ε-iron monosilicide by HSE06 (remark: without LO-TO splitting) -> highest zone-center phonon 493 cm⁻¹; vs measured: highest zone-centre phonon = 454 cm⁻¹ (cubic B20, single crystal, 4 K, far-infrared reflectivity)
trigonal CaI$_6$MgV [P312, No. 149] by rVV10 (remark: doubtful) -> electron effective mass 2.32 electron masses